Task: estimate the rSCAN result for a sheet of lead iodide (Cmce) (3 layers).
Answer: calculated smallest direct gap 2.747 eV
Experiment gives PbI2 (R-3m) a band gap of 2.8 eV (film, 2 layers, scanning tunnelling spectroscopy).

Q: What does DFT-LDA give for low-cristobalite gallium phosphate?
A: The calculated smallest direct gap is 4.613 eV.
Measurements on GaPO4 (P3121) find a band gap of 7.1 eV.

Task: estimate the HSE06 hybrid DFT result for Bi3SbTe6 (Cm).
Answer: calculated smallest direct gap 0.437 eV

Task: estimate the PBE+D3 result for alpha-quartz silica(0001) (P3$_1$21) (5.5 Å film).
Answer: calculated smallest direct gap 3.623 eV
Experimentally, bulk SiO2 (P42/mnm) has an optical gap of 8.75 eV (single crystal, 290 K, optical absorption threshold).